DFT results

Calculations on W3Cr3Ga2 (Pmm2, #25) with PBEsol yield an electronic density of states near the Fermi level (within about 0.2 eV) of 0.632 states/eV per atom.
With MACE-MPA-0 (machine-learned potential), we obtain for Pb2TiSnO6 (Pmm2, #25) a cell volume per atom of 13.7 A^3/atom.
With PBEsol, we obtain for zinc-blende ZnSe (F-43m) (+2% uniaxial strain along [111]) a cell volume per atom of 22.6 A^3/atom. Experimentally, unstrained ZnSe (F-43m) has a volume of 22.76 Å³/atom (diffraction).
With PBE, we obtain for SiO2 (P6322, #182) a computed smallest direct gap of 5.486 eV. In experiments on SiO2 (P42/mnm), the optical gap is 8.75 eV (single crystal, 290 K, optical absorption threshold).
Calculations on Li2H6SeSO10 (P1, #1) (-0.8% biaxial strain in the (010) plane) with PBEsol yield a cell volume per atom of 9.7 A^3/atom.
With MACE-MPA-0 (machine-learned potential), we obtain for ordered Cd0.5Zn0.5Te (R3m, #160) (-0.75% biaxial strain in the (0001) plane) (remark: without LO-TO splitting) a highest optical phonon frequency at Γ of 159 cm⁻¹.
With rev-vdW-DF2, we obtain for HfPtS4 (P2/m, #10) a lowest zone-center optical phonon frequency (negative if imaginary) of -76.25 cm⁻¹.
With LDA, we obtain for Ni2Sn (P63/mmc) a cell volume per atom of 13.0 A^3/atom.
Calculations on KLiBi2O6 (R32, #155) (-2% uniaxial strain along [1-100]) with PBEsol yield a ΔE vs. the undeformed cell of 2.494 meV/atom and a uniaxial tensile stress (negative in compression) of -2.754 GPa.
With HSE06, we obtain for SrIn2As2 (P63/mmc, #194) (-1.2% uniaxial strain along [11-20]) a computed bandgap of 0.29 eV.
With HSE06, we obtain for ZnSiN2 (P3m1, #156) a computed bandgap of 1.88 eV.
With rev-vdW-DF2, we obtain for GeBi2Sb2Te7 (P3m1, #156) (+3% biaxial strain in the (0001) plane, other dimensions held) a nearest-neighbor distance averaged over all atoms of 3.097 Å, a minimum first-shell coordination distance d_min of Bi of 3.107 Å and a longest Bi–X distance (X = first-shell neighbor) of 3.314 Å.
Calculations on Ba2HfZrO6 (Fm-3m, #225) (-1% biaxial strain in the (001) plane) with PBEsol yield a cell volume per atom of 14.3 A^3/atom.
Calculations on WMoS2Se2 (P3m1, #156) (-1% biaxial strain in the (0001) plane) with optB88-vdW yield an average electron effective mass of 0.49 m₀.
With PBE, we obtain for Nb3V3As2 (R32, #155) (-0.8% uniaxial strain along [11-20]) a cell volume per atom of 15.2 A^3/atom.
With LDA (VWN), we obtain for Sb2Se2Te (R-3m) (-1% uniaxial strain along [1-100]) (remark: doubtful: the gap is so narrow that the bands may be crossed or inverted) a computed bandgap of 0.07 eV.
Calculations on Mg2CoGe2O7 (P-421m, #113) with PBE+U yield an E_f of -2.14 eV atom⁻¹.
Calculations on IrCuAl2 (Cmmm, #65) with PBE yield an electronic density of states near the Fermi level (within about 0.4 eV) of 0.387 states/eV per atom.
Calculations on tetragonal SrTiO3 (I4/mcm, #140) with PET-OMat-S (machine-learned potential) yield a lowest zone-center optical phonon frequency (negative if imaginary) of -137.6 cm⁻¹.
With TPSS, we obtain for CuScSiO4 (I212121, #24) (at 3 GPa) a hole effective mass (harmonic mean over directions) of 3.173 m₀.
With PBE, we obtain for ordered Hf0.5Zr0.5O2 (P21/c, #14) (remark: doubtful: it includes the strain energy of another functional's geometry) an E_f of -3.59 eV atom⁻¹.
With PET-MAD-S 1.6 (machine-learned potential), we obtain for Mg3ZnS3Se (Pmm2, #25) (-3% biaxial strain in the (001) plane) a cell volume per atom of 22.2 A^3/atom.
Calculations on Rb2PbO3 (Cmcm, #63) (+1.6% uniaxial strain along [100]) with HSE06@PBE yield a computed smallest direct gap of 2.773 eV.
With LDA, we obtain for rhombohedral LaAlO3 (R-3c) (remark: doubtful: it includes the strain energy of another functional's geometry) an energy relative to the I4/mcm phase of 0.33 meV/atom.